Simulation summary

crystal & space group & system & expt. & theory & remark & result \\
\hline
triclinic ordered HfS$_{2}$Br$_{1.5}$Cl$_{0.5}$ & P1, No. 1 & - & - & r2SCAN+D3(BJ) & - & lowest optical phonon at the zone centre (negative if imaginary) 71.19 cm⁻¹ \\
Sn3Sb2 & P-3m1 & - & - & r²SCAN & - & resistivity times mean free path, ρλ (along c) 16.46 10⁻¹⁶ Ω m² \\
tetragonal ordered Cs$_{0.5}$Li$_{0.5}$Cl & P4/nmm, No. 129 & - & - & MACE-MPA-0+D3(BJ) (machine-learned potential) & - & formation energy -2.1 eV/atom \\
trigonal ordered Ga$_{0.5}$Al$_{1.5}$NP & P3m1, No. 156 & +4.5% (0001) biaxial strain, out-of-plane dimension fixed & - & MACE-MPA-0 (machine-learned potential) & - & lowest optical phonon at the zone centre (negative if imaginary) 90.35 cm⁻¹ \\
tetragonal SrAgSn$_{3}$ & I4mm, No. 107 & - & - & GGA-PBEsol & without LO-TO splitting & highest zone-center phonon 178 cm-1 \\
Mo2VC2 & R-3m & on the lattice of Ta2VC2 & - & HSE & - & calculated band gap 0.0 eV \\
tetragonal ordered Cd$_{0.5}$Zn$_{0.5}$SnAs$_{2}$ & I$\bar{4}$, No. 82 & - & - & rSCAN & doubtful: it includes the strain energy of another functional's geometry & formation energy -0.2 eV/atom \\
monoclinic MgAs$_{2}$O$_{6}$ & C2/m, No. 12 & - & - & GGA-PBEsol & without LO-TO splitting & highest zone-center phonon 938 cm-1 \\
RuGe2 & C2/m & at 5 GPa & - & r²SCAN & without LO-TO splitting & highest zone-center phonon 347 cm-1 \\
Li3Zr3Pd2PtGa3 & Imm2 & - & - & optB88-vdW & doubtful: it includes the strain energy of another functional's geometry & energy of mixing from LiZrPtGa and LiZrPdGa in the F-43m structure 0.216 meV/atom \\
trigonal ordered Zr$_{0.5}$Hf$_{0.5}$NbN$_{2}$ & P3m1, No. 156 & - & - & HSE & - & volume 11 Å³/atom \\
hexagonal silica & P6$_{3}$22, No. 182 & +2.4% uniaxial deformation along [0001] & unstrained SiO2 (phase not stated): band gap 9.0 eV (indirect) & AM05 & - & calculated band gap 5.6 eV \\
rhombohedral ordered Hg$_{0.4}$Zn$_{0.6}$S$_{0.6}$Se$_{0.4}$ & R3m, No. 160 & - & - & PET-OMat-S (machine-learned potential) & - & bulk modulus 54 GPa \\
Ag2CuAsTe4 & I-4 & - & - & r²SCAN & - & lowest optical phonon at the zone centre (negative if imaginary) 24.61 cm⁻¹ \\
monoclinic ZrNbSe$_{4}$ & P2/m, No. 10 & - & - & rVV10 & - & volume 24 Å³/atom \\
rhombohedral Ni$_{3}$Se$_{5}$O & R3, No. 146 & - & - & rVV10 & - & formation energy -0.3 eV/atom \\
rhombohedral ordered In$_{0.8}$Ga$_{0.2}$P$_{0.2}$Sb$_{0.8}$ & R3m, No. 160 & - & - & GGA-PBEsol & - & formation energy -0.1 eV/atom \\
cubic dititanium carbide & - & - & a = 8.6 Å (ordered carbon vacancies, 33 at.% C) & r²SCAN & - & lattice constant a 8.621 Å; density 4.468 g/cm³; mean distance to the nearest neighbour 2.102 Å; shortest distance from Ti to another atom 2.102 Å \\
cubic CrCu$_{3}$ & Pm$\bar{3}$m, No. 221 & - & - & SCAN & not the ground state & calculated band gap 0.0 eV \\
rhombohedral Na$_{2}$HfWO$_{6}$ & R$\bar{3}$, No. 148 & - & - & AM05 & - & mean electronic relative permittivity 5.295; long-wavelength refractive index (mean over directions) 2.301; birefringence (extraordinary less ordinary index) 0.029 \\
orthorhombic Nb$_{5}$Mn & Cmmm, No. 65 & - & - & PET-OMat-S (machine-learned potential) & - & shear modulus (Hill average) 25.20 GPa; Young's modulus (Hill average) 72.25 GPa; Poisson's ratio (Hill average) 0.433; longitudinal speed of sound in a polycrystal 5.046 km/s; transverse speed of sound in a polycrystal 1.731 km/s; elastic Debye temperature 227.5 K \\
Sb2SSe2 & C2/m & - & Sb2SSe2 (alloy, Pnma): band gap 1.25 eV (nanostructure, optical absorption) & HSE06+D3(BJ) & - & calculated band gap 0.4 eV \\
tetragonal zirconia & - & applied [100]–[001] shear of +4.5% & unstrained ZrO2 (tetragonal, P42/nmc): band gap 5.8 eV & DD-RSH-CAM+SOC & doubtful: the k-points may have missed a band edge, or a crossing of bands & calculated band gap 6.9 eV \\
delafossite CuGaO2 & R-3m & -0.8% uniaxial strain along [0001] & unstrained CuGaO2 (rhombohedral delafossite, R-3m): highest zone-centre phonon 729 cm⁻¹ (Raman spectroscopy) & r²SCAN & without LO-TO splitting & highest zone-center phonon 738 cm-1 \\